Compound & Symmetry & Case & measured & Method & Remark & Volume per atom [Å3/atom] \\
\hline
RbAuSe & Cmcm, No. 63 & under biaxial strain of +4.5% in the (001) plane & unstrained RbAuSe (Cmcm): volume = 31.76 Å³/atom (diffraction) & PBEsol & - & 33.8 \\
Ge2Ga2Te5 & P-3m1 & - & - & rev-vdW-DF2 & - & 27.2 \\
Mn2CoSb2O8 & P21/c & - & - & PBE+U & - & 17.2 \\
GaS & R-3m, No. 166 & - & GaS (P63/mmc): volume = 21.57 Å³/atom (diffraction) & PET-MAD-S 1.6+D3(BJ) (machine-learned potential) & - & 21.4 \\
ZrBr₃ & P6₃/mcm, No. 193 & - & - & optB88-vdW & - & 30.8 \\
marcasite FeS2 & Pnnm & - & volume = 13.61 Å³/atom (diffraction) & PET-MAD-S 1.6 (machine-learned potential) & - & 13.5 \\
Mn₃SnC & Pm-3m, No. 221 & - & - & r2SCAN & doubtful & 14.2 \\
Si₂CGe & Pmn2₁, No. 31 & - & - & PET-OMAD-S (machine-learned potential) & - & 14.7 \\
CsAlHf2S5O & Amm2 & - & - & SevenNet-l3i5 (machine-learned potential) & - & 23.8 \\
rock-salt SrSe & - & - & volume = 30.23 Å³/atom (diffraction) & PBE & - & 31.3 \\
ordered Sn₀.₅Ge₀.₅Te & R-3m, No. 166 & - & - & PBE & - & 29.7 \\
Nb2Mo5 & Fmmm & +1% uniaxial strain along [100] & - & CHGNet 0.3.0 (machine-learned potential) & - & 16.5 \\